Simulation summary

Calculations on PtTiSF6 (C222_1, No. 20) with r²SCAN+U+rVV10 yield a volume of 13.5 Å³ per atom. Calculations on Sr2AuHg (Fm-3m) with r²SCAN+rVV10 yield a volume of 28.6 Å³ per atom. With r²SCAN+rVV10, we obtain for Bi4O5S (Cc, No. 9) a volume of 17.3 Å³ per atom. Calculations on Dy2Mn3Co7 (R3m, No. 160) with r2SCAN meta-GGA yield a volume of 14.2 Å³ per atom. Calculations on Sr2CrRuO6 (R-3) with r2SCAN meta-GGA yield a volume of 11.7 Å³ per atom. With r2SCAN meta-GGA, we obtain for Li7Fe4Co4As8 (Pmm2) a volume of 15.6 Å³ per atom. As measured, Cu2V2O7 (Fdd2) has a volume of 12.67 Å³/atom (diffraction). With r²SCAN+U, we obtain for blossite (copper pyrovanadate) a volume of 12.8 Å³ per atom. Calculations on Ga2ZrO3 (P21/c) with r2SCAN meta-GGA yield a volume of 13.5 Å³ per atom. Calculations on Sc8Ni5Ga3 (Pm-3m) with DFT (PBEsol) yield a volume of 16.4 Å³ per atom. Calculations on Bi2SO5 (Cc, No. 9) with r²SCAN+rVV10 yield a volume of 13.9 Å³ per atom. Calculations on Al2HfTe5 (P2_1/m, No. 11) with r²SCAN+rVV10 yield a volume of 33.1 Å³ per atom. Calculations on Co4ZnAl3 (Im-3m, No. 229) with r2SCAN meta-GGA yield a volume of 11.3 Å³ per atom. Calculations on NbFe2Au7 (P4/mmm, No. 123) with r2SCAN meta-GGA yield a volume of 16.6 Å³ per atom. Calculations on SrAgAl (Imm2, No. 44) with r2SCAN meta-GGA yield a volume of 25.1 Å³ per atom. With r²SCAN+rVV10, we obtain for FeGeS2 (Pnma, No. 62) a volume of 19.9 Å³ per atom. Calculations on defect chalcopyrite ZnGa2Se4 (I-4) with HSE06 hybrid DFT yield a volume of 24.5 Å³ per atom. Calculations on WAl2As4 (P1) with r²SCAN+rVV10 yield a volume of 20.2 Å³ per atom. With r²SCAN+rVV10, we obtain for Cs2Te (Fm-3m) a volume of 58.0 Å³ per atom. With r²SCAN+rVV10, we obtain for Ca2SnS4 (Fd-3m, No. 227) a volume of 24.9 Å³ per atom. Calculations on YNb3C3 (P1, No. 1) with r2SCAN meta-GGA yield a volume of 13.9 Å³ per atom. As measured, SrSO4 (Pnma) has a volume of 12.83 Å³/atom (diffraction). Calculations on strontium sulfate (SrSO4) (I-42m, No. 121) with r2SCAN meta-GGA yield a volume of 14.3 Å³ per atom. With DFT (PBEsol), we obtain for LiV4TlC42S8 (P3, No. 143) a volume of 12.8 Å³ per atom. With r2SCAN meta-GGA, we obtain for TiMoC2 (R-3m, No. 166) a volume of 10.3 Å³ per atom. With r2SCAN meta-GGA, we obtain for W5RuCd (P4/nmm, No. 129) a volume of 16.2 Å³ per atom.